Crystal; Space group; Case; Functional; Remark; Calculated band gap E_g [eV]; observed
Si₅C₃(0 1 0) surface; Cm; d_slab = 6.4 Å; GGA-PBEsol; doubtful: the gap is so narrow that the bands may be crossed or inverted; 0.0; -
Al2SeS; R3m; sheet, 3 layers; PBE+D3(BJ); -; 1.5; -
WAlN₂; P3m1; -; GGA-PBE; -; 0.0; -
NbW₃S₈; Cm; freestanding sheet, layer count 2; r²SCAN+rVV10; -; 0.0; -
Mg₂SiGeO₆; Cm; -; SCAN; -; 4.1; -
PbCl2-type SrF₂(0 1 0) surface; -; d_slab = 5.7 Å; GGA-PBEsol; -; 6.2; -
GeBi2Se2Te2; R3m; -; rev-vdW-DF2; -; 0.5; -
InAlS₃(101̄0) surface; P6₃/mmc; d_slab = 10.2 Å; HSE06@PBE; -; 2.0; -
ordered Ga₀.₂Al₀.₈As(1 0 0) surface; Imm2; d_slab = 6.1 Å; RPBE; -; 0.4; -
BaSrZr₂O₆; I4̄2m; -; mBJ; -; 4.4; -
LiFeAs(1 0 0) surface; P4/nmm; d_slab = 5.7 Å; GGA-PBE; -; 0.0; -
GaAlO₃; R3c; -; HSE06@PBE; -; 5.7; GaAlO3 (alloy, R-3c): band gap 6.45 eV (film, XPS energy-loss onset)
Y₂Hf₂O₇(0 1 0) surface; C2/m; d_slab = 9.4 Å; DFT-LDA; -; 3.6; -
PbSnO₂; Pmma; freestanding sheet, layer count 2; HSE06@PBE; -; 2.0; -
Bi₂Sb₂Se₃Te₃; Pm; freestanding sheet, layer count 2; HSEsol; -; 0.8; -
cubic SrSi₂; -; -; r²SCAN+rVV10; -; 0.0; band gap 0.04 eV (SrSi2 type, thermal gap from carrier density at 180-300 K, Hall carrier density)
ordered Zr₀.₅Ti₀.₅Br; P3m1; freestanding sheet, layer count 3; DFT-LDA; -; 0.0; -
BiYO3; P3m1; -; HSE06@PBE; -; 3.5; BiYO3 (defective fluorite-type cubic, Fm-3m): smallest direct gap 3.6 eV (film, spectroscopic ellipsometry and optical transmission)
ZnCl₂; I4̄2d; -; GGA-PBE; -; 4.1; -
Mg3CuCl8; P2/m; sheet, 1 layer; PBE+D3(BJ); -; 0.0; -
zinc-blende GaN; -; -; HSE06@PBE; -; 3.0; band gap 3.28 eV (zincblende, 0 K)
Ta₂NbSi₆; C222; -; WC; -; 0.0; -
Ta₄N₅(0 0 1) surface; I4/m; d_slab = 6.4 Å; GGA-PBEsol; -; 0.0; -
Mg2Cu3Si; P63/mmc; (10-10) surface, 4.3 Å film; r2SCAN meta-GGA; -; 0.0; -
Sb₂SeTe₂; Pm; freestanding sheet, layer count 2; HSE06@PBE; -; 0.6; bulk Sb2SeTe2 (R-3m): band gap 0.34 eV (296 K, optical transmission)
TlI(0 0 1) surface; Fm3̄m; d_slab = 7.1 Å; SCAN; -; 3.1; bulk TlI (Cmcm): band gap 2.8 eV
Cu₂NCl; C2; -; GGA-PBEsol; -; 0.0; -
rutile (TiO₂); -; (0 0 1) surface plane, d_slab = 7.3 Å; HSE06 hybrid DFT; -; 3.2; bulk TiO2 (rutile, P42/mnm): band gap 3.0 eV (bulk)
CdHgSSe; P3m1; -; SCAN; -; 0.2; -
TaWN₂(1 0 0) surface; Imm2; d_slab = 4.4 Å; GGA-PBE; -; 0.0; -
Ga₃Al₂AsSb₄; Imm2; -; GGA-PBE; -; 0.3; -
ordered Ga₀.₂₅In₀.₇₅As(112̄0) surface; R3m; d_slab = 10.8 Å; HSE06+D3(BJ)-ATM; -; 1.2; bulk Ga0.25In0.75As (alloy, F-43m): band gap 0.57 eV (13 K, photoluminescence)